CsPrZnTe3 (Cmcm): theory against experiment

Density
- calculated, r²SCAN: 5.13 g/cm³
- calculated, r²SCAN+rVV10: 5.33 g/cm³
- calculated, HSE06+D3: 5.63 g/cm³
- experiment: 5.379 g/cm³ (orthorhombic, 153 K, calculated from X-ray cell)

Volume
- calculated, r²SCAN: 38.98 Å³/atom
- calculated, r²SCAN+rVV10: 37.51 Å³/atom
- calculated, HSE06+D3: 35.51 Å³/atom
- experiment: 37.15 Å³/atom (153 K, diffraction)